Compound	Space group	System	measured	Functional	Remark	Result
In3SbSe3Te3	Pm	-	-	PBE+D3(BJ)	-	formation energy -0.31 eV per atom
Br3 Cu1 Na2	P-3m1	-	-	AM05	-	hole mass (harmonic mean over directions) 1.917 m_e
Cd1 O4 Sn3	P4mm	external pressure of 1 GPa	-	PBE0@PBE	-	theoretical band gap 1.42 eV
rutile-type silica	-	-	formation enthalpy = -874.4 kJ/mol (stishovite, 298 K)	WC	-	formation energy -2.71 eV per atom
Ge1 Nb1 O8 Zr2	P-4m2	-	-	DFT (PBE)	doubtful	density of states within about 0.4 eV of the Fermi level 0.206 states/eV per atom
Mo3 Se8 W1	Pmm2	+2.25% strain along [100], no Poisson relaxation	-	rev-vdW-DF2	-	energy relative to the unstrained cell 5.229 meV/atom; uniaxial stress, positive in tension 3.684 GPa
pyrochlore cadmium pyrotantalate	-	under biaxial strain of +4.5% in the (110) plane	unstrained Cd2Ta2O7 (Fd-3m): volume = 12.71 Å³/atom (diffraction)	SevenNet-l3i5 (machine-learned potential)	-	volume 14.0 Å³ per atom
Bi1 Cu1 S2	Amm2	-	Bi1 Cu1 S2 (Pnma): volume = 21.85 Å³/atom (diffraction)	PBE+D3	-	volume 20.1 Å³ per atom